Simulation summary

[RPBE] tetragonal Be₄B in P4/nmm, tetragonal: a-axis length = 3.374 Å, cell length c = 7.059 Å [measured: a = 3.369, c = 7.05 Å (diffraction)]
[BLYP] fluorite-type SrCl₂ in Fm3̄m, cubic: high-frequency dielectric constant ε∞ = 2.79 [measured: electronic permittivity = 2.86 (Lorentz-oscillator analysis of infrared reflectivity)]
[PBE0] CeRu2Si2 in I4/mmm: a-axis length = 4.208 Å, cell length c = 9.789 Å [measured: a = 4.19, c = 9.78 Å]
[revPBE] monoclinic LaVO₄ in P2₁/c, monoclinic: formation energy from the elements = -2.89 eV atom⁻¹
[vdW-DF2] hexagonal LuCo₃B₂ in P6/mmm, hexagonal: m_spin(Co) = 0.00 μ_B
[GGA-PBE] orthorhombic Bi₂ZnB₂O₇ in Pba2, orthorhombic (remark: of the electrons alone, at long wavelengths): optical index n = 2.14, refractive index anisotropy (Δn) = 0.0812
[HSE] tetragonal Na₃WO₄Cl in P4/nmm, tetragonal, single point on the r2SCAN geometry: calculated band gap = 6.27 eV
[LAK] AlSb: zone-center TO phonon frequency = 317 1/cm [measured: zone-centre TO phonon = 318 cm⁻¹ (zincblende, 298 K)]
[B3LYP] GdFeO3 in Pnma: average volume per atom = 11.8 Å³ per atom [measured: volume = 11.50 Å³/atom (diffraction)]
[AM05] MgO: bulk modulus = 154 GPa [measured: bulk modulus = 163 GPa (300 K, adiabatic)]
[r²SCANh] rock-salt BaO in Fm3̄m, cubic: orientation-averaged shear modulus G = 37.9 GPa, tensile modulus (isotropic) = 97.7 GPa, polycrystalline Poisson's ratio ν = 0.290, elastic stiffness c11 = 134 GPa, elastic stiffness c12 = 49.2 GPa, elastic stiffness c13 = 49.2 GPa [measured: shear modulus = 36 GPa (cubic, single crystal, 298 K, Hill average from single-crystal moduli), Poisson's ratio = 0.297 (rock salt, 298 K, adiabatic, Hill average of single-crystal constants, ultrasonic pulse), C11 = 126.1 GPa (experimental value quoted from Madelung's handbook), C12 = 48.1 GPa (single crystal, 293 K, ultrasonic)]
[r²SCAN] AlN, lattice parameters and atomic positions from r2SCAN+rVV10: high-frequency dielectric constant ε∞ = 4.20 [measured: electronic permittivity = 4.6]